{"formula": "Rb3Sc2USe6", "sg": "C2/m", "xc": "r2SCAN+rVV10", "volume [Å³/atom]": 29}
{"formula": "NiPd", "sg": "R-3m", "xc": "r2SCAN", "volume [Å³/atom]": 13}
{"formula": "RbAuPSe2S", "sg": "C2/m", "xc": "r2SCAN+rVV10", "volume [Å³/atom]": 27}
{"formula": "ScCo4B", "sg": "P6/mmm", "xc": "r2SCAN", "volume [Å³/atom]": 12}
{"formula": "Y3Sb5O12", "sg": "I-43m", "xc": "r2SCAN", "volume [Å³/atom]": 16}
{"formula": "Rb2PrNpO6", "sg": "Fm-3m", "xc": "r2SCAN", "volume [Å³/atom]": 17}
{"formula": "Y2PdAg3", "sg": "Pmm2", "xc": "r2SCAN", "volume [Å³/atom]": 22}
{"formula": "Y2As4O9", "sg": "P-1", "xc": "r2SCAN", "volume [Å³/atom]": 15}
{"formula": "C13H8Cu2N2O5", "sg": "C2/c", "xc": "r2SCAN+rVV10", "volume [Å³/atom]": 11}
{"formula": "K3Mn2GeCl9", "sg": "P-3m1", "xc": "r2SCAN+U+rVV10", "volume [Å³/atom]": 26}
{"formula": "CaYCo4Ge4", "sg": "P4/mmm", "xc": "r2SCAN", "volume [Å³/atom]": 16}
{"formula": "Mn3RhTe8", "sg": "R-3m", "xc": "r2SCAN+rVV10", "volume [Å³/atom]": 27}
{"formula": "Tl3SeBr", "sg": "C2/m", "xc": "r2SCAN+rVV10", "volume [Å³/atom]": 33}
{"formula": "CaZn11Si", "sg": "C2/m", "xc": "r2SCAN", "volume [Å³/atom]": 15}
{"formula": "C18H24K2O8S2", "sg": "P-1", "xc": "r2SCAN+rVV10", "volume [Å³/atom]": 10}
{"formula": "Y8CP3Se3", "sg": "R-3m", "xc": "r2SCAN", "volume [Å³/atom]": 24}
{"formula": "Ni9S10", "sg": "P-1", "xc": "r2SCAN", "volume [Å³/atom]": 14}
{"formula": "Ca2Ir4GeSi3", "sg": "P-4m2", "xc": "r2SCAN", "volume [Å³/atom]": 17}
{"formula": "In12Ga4Ir2O15", "sg": "Pnn2", "xc": "r2SCAN", "volume [Å³/atom]": 15}
{"formula": "ScTi2Ni9", "sg": "P4/mmm", "xc": "r2SCAN", "volume [Å³/atom]": 12}
{"formula": "LaBiO3", "sg": "Pnma", "xc": "r2SCAN", "volume [Å³/atom]": 17}
{"formula": "HfPtSi", "sg": "Pnma", "xc": "r2SCAN", "volume [Å³/atom]": 16, "experimental value": "volume 15.91 Å³/atom (diffraction)"}
{"formula": "Ba3PbCl8", "sg": "I4/mmm", "xc": "r2SCAN+rVV10", "volume [Å³/atom]": 31}
{"formula": "CaAg2Ge2", "sg": "P4/nmm", "xc": "r2SCAN", "volume [Å³/atom]": 21, "experimental value": "CaAg2Ge2 (I4/mmm): volume 20.49 Å³/atom (diffraction)"}
{"formula": "FeCoRh4", "sg": "P4/mmm", "xc": "r2SCAN", "volume [Å³/atom]": 13}
{"formula": "K2AgAsCl6", "sg": "R-3", "xc": "r2SCAN+rVV10", "volume [Å³/atom]": 26}
{"formula": "SrIrGa3", "sg": "I4mm", "xc": "r2SCAN", "volume [Å³/atom]": 20}
{"formula": "YHf3Ir2", "sg": "Pmc21", "xc": "r2SCAN", "volume [Å³/atom]": 21}
{"formula": "RbKNa2O2", "sg": "P-3m1", "xc": "r2SCAN", "volume [Å³/atom]": 18}
{"formula": "Cu2FeO4", "sg": "Imma", "xc": "r2SCAN+U", "volume [Å³/atom]": 10}
{"formula": "TiPd3Be2", "sg": "P4/mmm", "xc": "r2SCAN", "volume [Å³/atom]": 13}
{"formula": "NbRuRhGa", "sg": "F-43m", "xc": "r2SCAN", "volume [Å³/atom]": 15}